La2TiBiO6 (P4/mmm, No. 123) by SevenNet-0 (machine-learned potential) → volume 15 Å3/atom
SnSi2 (I-4m2) by r2SCAN → volume 25 Å3/atom
MoReS4 (P-3m1) by PBE+D3(BJ) → volume 17 Å3/atom
CrPb2O5 (C2/m, No. 12) by r2SCAN → volume 16 Å3/atom [observed: volume = 16.09 Å³/atom (diffraction)]
TiMo (Cmmm, No. 65) by PBEsol → volume 15 Å3/atom
Sr2HfTiO6 (I4/m) by r2SCAN → volume 13 Å3/atom
GaSe (gallium selenide) (C2/m, No. 12) by LDA (remark: doubtful: it relaxed to a cell whose proportions differ from the given one's by over 8%) → volume 23 Å3/atom [observed: GaSe (P63/mmc): volume = 24.24 Å³/atom (diffraction)]
BC2P (P2221), -1.2% uniaxial strain along [100] by SevenNet-0 (machine-learned potential) (remark: doubtful: it relaxed to a cell whose proportions differ from the given one's by over 8%) → volume 8 Å3/atom
GeBiSbTe4 (R3m, No. 160) by LDA → volume 30 Å3/atom
FeCoPtNi (Pmmm, No. 47), -0.75% uniaxial strain along [010] by MACE-MPA-0 (machine-learned potential) → volume 13 Å3/atom
ordered Hg0.5Cd0.5S0.5Te0.5 (R3m, No. 160), at 2 GPa by RPBE → volume 31 Å3/atom
Ti2N2O (Cmc21) by MACE-MPA-0 (machine-learned potential) → volume 17 Å3/atom
ordered AlP0.5As0.5 (Pmn21, No. 31), +1.6% biaxial strain in the (001) plane by PET-OMAD-S (machine-learned potential) → volume 22 Å3/atom
Ba2FeNbO6 (P4/mmm) by LDA → volume 13 Å3/atom
BaTi2SnO6 (Fm-3m) by SevenNet-l3i5 (machine-learned potential) → volume 13 Å3/atom
ordered Ta0.5Nb0.5W (C2/m, No. 12), C2/m order with 44% unlike pairs by PET-OMAD-S (machine-learned potential) → volume 17 Å3/atom
IrCoSi2 (P21) by PBEsol → volume 12 Å3/atom
diamond (carbon), +1.5% biaxial strain in the (111) plane by PET-OMat-S+D3(BJ) (machine-learned potential) → volume 6 Å3/atom [observed: unstrained C (Fd-3m): volume = 5.67 Å³/atom (293 K, diffraction)]
Th3Ge2 (P4/mbm, No. 127) by r2SCAN → volume 27 Å3/atom [observed: volume = 26.51 Å³/atom (diffraction)]
RhNiAl2 (P4/mmm, No. 123) by PBE → volume 13 Å3/atom
ZrSiO4 (zirconium silicate) (F-43m, No. 216), at 5 GPa by PET-OMat-S (machine-learned potential) → volume 23 Å3/atom [observed: ZrSiO4 (I41/amd) at ambient pressure: volume = 10.97 Å³/atom (diffraction)]
α-magnesium bismuthide by PBEsol (remark: doubtful: the cell isn't fully relaxed) → volume 29 Å3/atom
Pb2InNbO6 (Amm2), +2% biaxial strain in the (100) plane by SevenNet-0 (machine-learned potential) → volume 16 Å3/atom
KLaRuO4 (I4mm, No. 107), +4.5% biaxial strain in the (001) plane by SevenNet-0 (machine-learned potential) → volume 15 Å3/atom
S (sulfur) (P3121, No. 152), +1.6% biaxial strain in the (11-20) plane by r2SCAN+D4 → volume 26 Å3/atom [observed: unstrained S (Fddd): volume = 25.76 Å³/atom (298 K, diffraction)]
SrCo2 (Fd-3m, No. 227) by LDA → volume 15 Å3/atom
CoPtNi (Imm2, No. 44), +0.75% uniaxial strain along [100] by CHGNet 0.3.0 (machine-learned potential) → volume 13 Å3/atom
ordered CrW0.5Mo0.5N2 (P3m1, No. 156), +1.6% biaxial strain in the (0001) plane by PBE → volume 9 Å3/atom
Bi2RuFeO6 (R3) by PBE (remark: not the ground state) → volume 13 Å3/atom
YCu (Pm-3m) by PBEsol → volume 20 Å3/atom
ordered Ge0.4Sn0.6 (R-3m, No. 166) by GFN1-xTB (tight binding) → volume 30 Å3/atom
ordered Sc0.5In0.25Ga0.25N (Pmmm, No. 47) by PET-OMat-S (machine-learned potential) → volume 12 Å3/atom